cubic BAs by PBE+D3 => polycrystalline longitudinal sound velocity 7.626 km/s, polycrystalline transverse sound velocity 4.966 km/s, elastic Debye temperature θD 676.5 K [expt.: Debye temperature 668 K (single crystal, calorimetric, low-temperature heat capacity)]
rock salt CdO by PET-MAD-S 1.6 (machine-learned potential) => polycrystalline longitudinal sound velocity 5.190 km/s, polycrystalline transverse sound velocity 2.585 km/s, elastic Debye temperature θD 367.2 K [expt.: Debye temperature 255 K (NaCl structure, diffraction, divalent-ion scattering factors, X-ray Debye-Waller factors)]
α-CsCl (space group Pm-3m, No. 221) by PET-OMAD-S (machine-learned potential) => polycrystalline longitudinal sound velocity 2.774 km/s, polycrystalline transverse sound velocity 1.589 km/s, elastic Debye temperature θD 163.0 K [expt.: longitudinal speed of sound 2.82 km/s (CsCl type, 286 K, Hill average from single-crystal constants, ultrasonic pulse), transverse speed of sound 1.586 km/s (CsCl type, 298 K, Hill average from single-crystal constants, ultrasonic pulse), Debye temperature 159 K (CsCl structure, 298 K, from elastic constants)]
cubic SnGe (space group F-43m, No. 216) by GFN1-xTB (tight binding) => polycrystalline longitudinal sound velocity 4.110 km/s, polycrystalline transverse sound velocity 1.998 km/s, elastic Debye temperature θD 219.3 K
orthorhombic Al₂Ga₅InP₆Sb₂ (space group Fmm2, No. 42) by GFN1-xTB (tight binding) => polycrystalline longitudinal sound velocity 5.143 km/s, polycrystalline transverse sound velocity 2.755 km/s, elastic Debye temperature θD 318.9 K
diamond cubic Si (space group Fd-3m, No. 227) by LDA => polycrystalline longitudinal sound velocity 8.801 km/s, polycrystalline transverse sound velocity 5.258 km/s, elastic Debye temperature θD 642.9 K [expt.: longitudinal speed of sound 8430 m/s, transverse speed of sound 5.84 km/s (approximate), Debye temperature 645 K (cubic, single crystal)]
cubic SnZrSr₂O₆ (space group Fm-3m, No. 225) by PBE => polycrystalline longitudinal sound velocity 6.835 km/s, polycrystalline transverse sound velocity 3.959 km/s, elastic Debye temperature θD 538.6 K
monoclinic Al₂In₂As₂SbP (space group Pm, No. 6) by PET-MAD-S 1.6+D3(BJ) (machine-learned potential) => polycrystalline longitudinal sound velocity 4.659 km/s, polycrystalline transverse sound velocity 2.552 km/s, elastic Debye temperature θD 285.9 K